DFT results

formula  symmetry  experimental value  functional  result
Cs3Np3ZrSe8  R-3m  -  r2SCAN+rVV10  site-resolved magnetic moment (Np) 3.71 Bohr magnetons; site-resolved magnetic moment (Zr) 0.08 Bohr magnetons
sodium hexachlorotitanate(III) (Na3TiCl6)  P21/c  -  r2SCAN+U  site-resolved magnetic moment (Ti) 0.84 Bohr magnetons
KCeN4H8  C2/c  -  r2SCAN meta-GGA  site-resolved magnetic moment (Ce) 0.96 Bohr magnetons
Ni9FeCr2  P4/mmm  -  r2SCAN meta-GGA  site-resolved magnetic moment (Cr) 2.60 Bohr magnetons; site-resolved magnetic moment (Fe) 3.19 Bohr magnetons
UI3Cl  C2/m  -  r2SCAN+rVV10  site-resolved magnetic moment (U) 1.88 Bohr magnetons; site-resolved magnetic moment (Cl) -0.05 Bohr magnetons
MnTl3K3Br8  R-3m  -  r2SCAN+U+rVV10  site-resolved magnetic moment (Mn) 4.60 Bohr magnetons
GaGd  Cmcm  ordered moment 6.7 μB (for Gd, give or take 0.4, at 3.6 K, by neutron diffraction, on a powder)  r2SCAN meta-GGA  site-resolved magnetic moment (Gd) 7.25 Bohr magnetons; site-resolved magnetic moment (Ga) -0.04 Bohr magnetons
PuBaF6  R-3m  -  r2SCAN+U  site-resolved magnetic moment (Pu) 3.51 Bohr magnetons